Calculated properties

Formula  Symmetry  Case  Theory  Remark  Result  measured
trigonal C3Ta2Ti  P-3m1  -1.5% biaxial strain in the (11-20) plane  SevenNet-l3i5 (machine-learned potential)  -  mean atomic volume 10.7 Å³ per atom  -
B1 AlN  -  -  PBE  -  ν (Hill average) 0.168; polycrystalline P-wave velocity 11.55 km s⁻¹; aggregate shear-wave velocity VS 7.297 km s⁻¹; Debye temperature from elastic constants 1175 K  AlN (P63mc): Poisson's ratio 0.24 (ceramic, substrate material), longitudinal speed of sound 11 km/s, transverse speed of sound 6.27 km/s (ceramic, hot pressed, 1% porosity); AlN (hexagonal, P63mc): Debye temperature 950 K (from elastic constants, from polycrystalline elastic constants)
Mo3O12W  -  2D form, +1% biaxial strain in its plane  r2SCAN  doubtful  electron affinity 7.06 eV  -
rhombohedral CoFeSi4  R-3m  -  PET-OMat-S (machine-learned potential)  -  isotropic shear modulus μ (Hill approximation) 61.86 GPa; Hill-averaged Young's modulus 160.3 GPa; C11 223.5 GPa; C12 89.52 GPa; C13 77.46 GPa; C33 241.1 GPa  -
rhombohedral AlAsBN  R3m  -0.75% biaxial strain in the (0001) plane  PBEsol  -  strain energy 1.809 meV/atom; mean in-plane stress σ∥ (positive = tensile) -3.063 GPa  -
1T-NbSe2  -  -3% biaxial strain in the (0001) plane, other dimensions held  rev-vdW-DF2  -  density of electronic states g(E) within roughly 0.2 eV on either side of the Fermi level 0.537 states/eV per atom; mean carrier speed at the Fermi energy 5.355 10⁵ m/s; strain energy 21.20 meV/atom; mean in-plane stress σ∥ (positive = tensile) -5.700 GPa  -
tetragonal Ni9PdPt2  P4/mmm  -  PBEsol  doubtful: it includes the strain energy of another functional's geometry  formation energy from the elements 0.00 eV per atom  -
1T-NbTe2  P-3m1  -  PBE+D3(BJ)  without LO-TO splitting  highest-frequency Γ mode without LO–TO splitting 259 cm⁻¹  NbTe2 (monoclinic distorted 1T, C2/m): highest zone-centre phonon 254.1 cm⁻¹ (Raman spectroscopy)